SrSeO4 (space group P21/c), Pb_Sr, 1/4 substitution | mTASK | computed maximum bandgap in the neighbourhood of the Fermi energy 6.408 eV | computed E_LUMO − E_HOMO 6.408 eV
palmierite-type Ba3V2O8, Ge_V, 1/8 substitution | r2SCAN | computed maximum bandgap in the neighbourhood of the Fermi energy 4.009 eV | computed E_LUMO − E_HOMO 0.000 eV [measured: undoped Ba3V2O8 (R-3m): band gap = 3.57 eV (powder, UV-vis diffuse reflectance)]
CaC2-type BaO2, Si_O, 1/16 substitution | HSE06 (remark: doubtful) | computed maximum bandgap in the neighbourhood of the Fermi energy 1.564 eV
MgTe2 (space group Pnnm) | HSE12 | computed maximum bandgap in the neighbourhood of the Fermi energy 1.738 eV | computed E_LUMO − E_HOMO 1.738 eV
Sn2ZrF8 (space group C2/m) | HSE06 | computed maximum bandgap in the neighbourhood of the Fermi energy 4.962 eV | computed E_LUMO − E_HOMO 4.962 eV
Mg3Cd3S4Te2 (space group P3m1), V_Cd^{0} (next to 3 S and 1 Te), 48-atom simulation cell | r2SCAN | computed maximum bandgap in the neighbourhood of the Fermi energy 1.031 eV | computed E_LUMO − E_HOMO 0.000 eV
HfSn3S4Se4 (space group P3m1), V_Se^{0} (site 1 of 4), 36-atom simulation cell | DD-PBE0 | computed maximum bandgap in the neighbourhood of the Fermi energy 0.921 eV | computed E_LUMO − E_HOMO 0.921 eV
NaTaN2 (space group I-42d), Ta_i^{0}, 32-atom simulation cell | HSE06 | computed maximum bandgap in the neighbourhood of the Fermi energy 1.426 eV | computed E_LUMO − E_HOMO 0.297 eV | total spin moment ms of the cell 1 μ_B | maximum atom-resolved spin moment 0.126 μ_B
Na2ZnGeO4 (space group Pc), O_i^{0}, 32-atom simulation cell | HSE06 | computed maximum bandgap in the neighbourhood of the Fermi energy 4.114 eV | computed E_LUMO − E_HOMO 4.114 eV
Zn2SiO4 (space group I-42d), Mn substituting for Si, 1 in 4 | vdW-DF-cx | computed maximum bandgap in the neighbourhood of the Fermi energy 0.795 eV | computed E_LUMO − E_HOMO 0.000 eV [measured: undoped Zn2SiO4 (willemite, R-3): band gap = 5.4 eV]
Al2B5N7 (space group R3m), zinc-on-boron substitution (site 2 of 5), 5% Zn doping | LDA | computed maximum bandgap in the neighbourhood of the Fermi energy 2.593 eV | computed E_LUMO − E_HOMO 0.000 eV
Rb2TeO2F4 (space group I4/m), Cs_Rb, 1/8 substitution | HISS | computed maximum bandgap in the neighbourhood of the Fermi energy 6.598 eV | computed E_LUMO − E_HOMO 6.598 eV